{"formula": "Al2IrPt2", "sg": "P-3m1", "case": "pressure: 5 GPa", "xc": "r2SCAN+rVV10", "volume per atom [A^3/atom]": 14.7}
{"formula": "Bi2CeLi3", "sg": "P-3m1", "xc": "DFT (LDA)", "volume per atom [A^3/atom]": 22.0, "experimental value": "volume 23.63 Å³/atom (200 K, diffraction)"}
{"formula": "Sc2AlN3", "sg": "I4/mmm", "case": "+0.75% uniaxial strain along [001]", "xc": "DFT-PBEsol", "volume per atom [A^3/atom]": 10.4}
{"formula": "Y3TiRu4", "sg": "P4/mmm", "xc": "TM", "volume per atom [A^3/atom]": 18.0}
{"formula": "As3Nb3PSb2Ta3", "sg": "C2", "xc": "DFT-r2SCAN", "volume per atom [A^3/atom]": 18.5}
{"formula": "Co2CuSn", "sg": "P4/mmm", "xc": "DFT-r2SCAN", "remark": "doubtful: it relaxed to a cell whose proportions differ from the given one's by over 8%", "volume per atom [A^3/atom]": 13.5}
{"formula": "BBe2F2FrO3", "sg": "R32", "case": "(0001)-plane biaxial strain: -2%", "xc": "DFT-PBEsol", "volume per atom [A^3/atom]": 13.7}
{"formula": "sodium yttrium sulfide", "sg": "R3m", "xc": "PET-OMat-S (machine-learned potential)", "volume per atom [A^3/atom]": 23.5, "experimental value": "NaYS2 (R-3m): volume 22.49 Å³/atom (302 K, diffraction)"}
{"formula": "PbS2Zn", "sg": "Pmn21", "case": "pressure: 1 GPa", "xc": "MACE-MPA-0 (machine-learned potential)", "volume per atom [A^3/atom]": 26.3}
{"formula": "indium phosphide", "sg": "P4/nmm", "xc": "r2SCAN+D3(BJ)", "volume per atom [A^3/atom]": 22.1, "experimental value": "InP (F-43m): volume 25.03 Å³/atom (diffraction)"}
{"formula": "cubic cesium silver bismuth chloride", "xc": "mBEEF", "volume per atom [A^3/atom]": 32.8, "experimental value": "volume 31.43 Å³/atom (293 K, diffraction)"}
{"formula": "HgZn2S2Se", "sg": "Imm2", "xc": "DFT-r2SCAN", "volume per atom [A^3/atom]": 22.6}
{"formula": "Pb2S2SnTe", "sg": "P-3m1", "case": "uniaxial strain ∥ [0001]: +2.4%", "xc": "DFT-PBEsol", "volume per atom [A^3/atom]": 27.5}
{"formula": "Si4Ta3Te4Zr", "sg": "I4mm", "case": "(001)-plane biaxial strain: +1.2%", "xc": "r2SCAN+D3(BJ)", "volume per atom [A^3/atom]": 21.5}
{"formula": "ordered Sc2Se1.5S0.5Te", "sg": "C2", "xc": "PET-MAD-S 1.6 (machine-learned potential)", "volume per atom [A^3/atom]": 26.7}
{"formula": "La4Hf", "sg": "R-3m", "case": "at 2 GPa", "xc": "DFT-HSE06", "volume per atom [A^3/atom]": 32.0}